We ran PET-OMat-S (machine-learned potential) on Co3Sn2Ge2 (space group Immm) (remark: without LO-TO splitting) and found that its top optical phonon is 256 cm-1.
When SrLaRu2Ge2 (space group P4mm) is calculated with DFT (r2SCAN), the resistivity from phonons at 300 K (in the basal plane) is 89.08 μΩ cm, the resistivity from phonons at 300 K (along c) is 66.31 μΩ cm, the electron-phonon coupling constant λ is 0.411 and the electrons' mean free path at 300 K is 3.193 nm.
When BaSrAs2 (space group P-6m2) is calculated with DFT (r2SCAN), the density is 4.585 g/cm³, the mean distance to the nearest neighbour is 2.936 Å, the lattice constant a is 4.962 Å, the lattice constant c is 6.366 Å and the mean distance from the Sr site to its 6 nearest neighbours is 3.143 Å.
When Cd5SSe4 (space group R3m) is calculated with DFT-PBEsol (remark: without LO-TO splitting), the top optical phonon is 273 cm-1.
When Mg3Mn2HgS6 (space group P3m1) is calculated with optB86b-vdW (remark: not the ground state), the hole mass (harmonic mean over directions) is 0.623 m_e and the largest spin moment on one atom is 4.311 μB.
We ran DFT-PBEsol on Na2SrPbBr6 (space group R3) and found that its volume is 33 Å³/atom.
When GaAl2P2Sb (space group I-4m2) is calculated with DFT (r2SCAN), the theoretical band gap is 1.3 eV.
When Sn2SiS3Se3 (space group P3m1) is calculated with DFT (LDA), the energy of formation is -0.4 eV/atom.
When V2Pd8NiRu (space group C2/m) (+0.8% uniaxial strain along [010]) is calculated with DFT-PBEsol (remark: without LO-TO splitting), the top optical phonon is 248 cm-1.
When Sc2ZrGa (space group P4/mmm) is calculated with HSEsol, the bulk modulus is 85 GPa.
When CaMg2As2 (space group P-3m1) is calculated with optPBE-vdW, the theoretical band gap is 1.4 eV.
We ran r2SCAN+D3(BJ) on SbP5 (space group Cm) (remark: without LO-TO splitting) and found that its top optical phonon is 459 cm-1.
We ran r2SCAN+rVV10 on HfZr2Se6 (space group P-31m) and found that its volume is 25 Å³/atom.
We ran PET-OMat-S (machine-learned potential) on cubic diamond (C) (-2.4% uniaxial strain along [111]) and found that its volume is 6 Å³/atom. When unstrained C (Fd-3m) is measured, the volume is 5.67 Å³/atom (313 K, diffraction).
We ran hybrid DFT (HSE06) on Ga3B4P7 (space group I-4m2) (at 6 GPa) and found that its lattice constant a is 3.385 Å, its lattice constant c is 35.09 Å, its density is 3.875 g/cm³, its mean distance to the nearest neighbour is 2.056 Å, its shortest distance from P to its first shell of neighbours is 1.999 Å and its longest distance from P to its first shell of neighbours is 2.261 Å.
When LiCuHgSiS4 (space group I-4) is calculated with DFT-PBEsol, the energy of formation is -0.7 eV/atom.